Calculated properties

* Zr2AgAuIn4 [Amm2]: MACE-MPA-0 (machine-learned potential) mean atomic volume 21.2 Å³ per atom
* demicheleite-(Br) (bismuth sulfobromide), (010) biaxial strain, ε = +1.2%: rev-vdW-DF2 mean atomic volume 27.8 Å³ per atom [measured: unstrained BiSBr (Pnma): volume = 26.00 Å³/atom (diffraction)]
* As5P3 [P1, triclinic], P1 atomic arrangement with 75% mixed pairs: rVV10 mean atomic volume 23.1 Å³ per atom
* MgSnPSb [I2_12_12_1, orthorhombic]: PET-OMat-S (machine-learned potential) mean atomic volume 30.2 Å³ per atom
* AgInSeS [R3m, rhombohedral]: PET-OMAD-S (machine-learned potential) mean atomic volume 20.4 Å³ per atom
* Au9Zn2 [C2/m, monoclinic]: GGA-PBEsol mean atomic volume 16.5 Å³ per atom
* OF2 [Pnma], at 8 GPa: rev-vdW-DF2 mean atomic volume 10.2 Å³ per atom
* ordered WTe1.75S0.25 [Pm, monoclinic], (001) biaxial strain, ε = -1.5%: r2SCAN+D3(BJ) mean atomic volume 24.7 Å³ per atom